When MnGeN2 (space group P3m1) is calculated with SevenNet-0 (machine-learned potential) (remark: not the ground state), the bulk modulus B is 87 GPa.
We ran DFT-PBEsol on bcc Li (started as I-43d) and found that its bulk modulus B is 14 GPa. Experiment gives it a bulk modulus of 12 GPa (bcc).
When TiAg3 (space group Pm-3m) is calculated with EAM (force field), the bulk modulus B is 109 GPa.
When NiPtCoRu (space group Pmmm) is calculated with PET-OMat-S (machine-learned potential), the bulk modulus B is 209 GPa.
We ran MACE-MPA-0 (machine-learned potential) on ordered Cd0.5Zn0.5Se (space group P3m1) and found that its bulk modulus B is 47 GPa.
We ran DFT-PBEsol on β-GeTe and found that its bulk modulus B is 53 GPa. Measurements on GeTe (rhombohedral, R3m) find a bulk modulus of 38.7 GPa (ceramic, 300 K, derived from ultrasonic sound velocities).
We ran DFT-PBE on SnSiO3 (space group Pm-3m) and found that its bulk modulus B is 203 GPa.
We ran PET-MAD-S 1.6 (machine-learned potential) on rutile (TiO2) and found that its bulk modulus B is 216 GPa. When it is measured, the bulk modulus is 215 GPa (rutile).